Calculated properties

monoclinic Ga2Rb2Se3 in C2/m by r2SCAN+rVV10 → bulk elastic modulus 30 GPa
Ta3B2C2 in P-6m2 by DFT (PBEsol) → bulk elastic modulus 332 GPa
orthorhombic Pd2SbAs2P in Pca21 by DFT (r2SCAN) → bulk elastic modulus 106 GPa
monoclinic GaNi4Si7 in Cm by DFT (r2SCAN) → bulk elastic modulus 164 GPa
hexagonal Ni2NaSbAs2 in P63/mmc by DFT (r2SCAN) → bulk elastic modulus 66 GPa
tetragonal GaCo3FeTi2Ge in P4/nmm by DFT (r2SCAN) → bulk elastic modulus 178 GPa
monoclinic V3Mn2Li4Sb3O16 in Cm by r2SCAN+U → bulk elastic modulus 117 GPa
B2 MgTb by DFT (r2SCAN) → bulk elastic modulus 40 GPa
tetragonal ZnMg15S16 in P-42m by DFT (r2SCAN) → bulk elastic modulus 61 GPa
orthorhombic Al4RuFe in F222 by DFT (r2SCAN) → bulk elastic modulus 147 GPa
TlRh2O4 in Pmmn by DFT (r2SCAN) → bulk elastic modulus 84 GPa
Li3Ta8Os3Ir5Sn5Ge3 in Pmm2 by DFT (r2SCAN) → bulk elastic modulus 199 GPa
rhombohedral InTe in R3m by r2SCAN+rVV10 → bulk elastic modulus 23 GPa [measured: InTe (I4/mcm): bulk modulus 28.7 GPa (high-pressure diffraction)]
triclinic NaSr8Cu3As7O32S in P1 by r2SCAN+U → bulk elastic modulus 56 GPa
Sr2Ir3Ga in R-3m by DFT (r2SCAN) → bulk elastic modulus 131 GPa
Ti5Ga2 in Imma by DFT (PBEsol) → bulk elastic modulus 127 GPa
Sc2ZrC2Bi2 in R-3m by r2SCAN+D4 → bulk elastic modulus 63 GPa
FeO(NO3) in Pna21 by r2SCAN+U+rVV10 → bulk elastic modulus 24 GPa
rhombohedral Sc27Y3Gd2O48 in R-3 by DFT (r2SCAN) → bulk elastic modulus 177 GPa
W2O5 in P-1 by DFT (r2SCAN) → bulk elastic modulus 148 GPa
orthorhombic P3N3F6 in Pnma by DFT (r2SCAN) → bulk elastic modulus 7 GPa
tetragonal Al4LiNa3Te8 in P-4 by DFT (r2SCAN) → bulk elastic modulus 26 GPa
Heusler GaHfNi2 by DFT (r2SCAN) → bulk elastic modulus 176 GPa
tetragonal Fe4Ni5Te4 in I4/m by DFT (r2SCAN) → bulk elastic modulus 62 GPa
tetragonal Al2Pd2IrSb in P4/nmm by DFT (PBEsol) → bulk elastic modulus 110 GPa
tetragonal Au2CuO4 in I41/a by r2SCAN+U+rVV10 → bulk elastic modulus 131 GPa
tetragonal NbTlO3 in P4mm by r2SCAN+rVV10 → bulk elastic modulus 59 GPa
monoclinic Hf3Lu8Se18 in C2 by r2SCAN+rVV10 → bulk elastic modulus 37 GPa
monoclinic SnBa2Te4 in P21 by r2SCAN+rVV10 → bulk elastic modulus 23 GPa
rhombohedral Sc29S35 in R-3 by r2SCAN+rVV10 → bulk elastic modulus 70 GPa
rhombohedral Cd2Ca6As2S5 in R-3m by DFT (r2SCAN) → bulk elastic modulus 58 GPa
LaY2In3O9 in P63cm by DFT (r2SCAN) → bulk elastic modulus 151 GPa